Computed values

compound; case; method; atomic volume [Å³/atom]; measured
rhombohedral CdTiO₃; at 4 GPa; r2SCAN; 11.6; CdTiO3 (R-3) at ambient pressure: volume 11.85 Å³/atom (diffraction)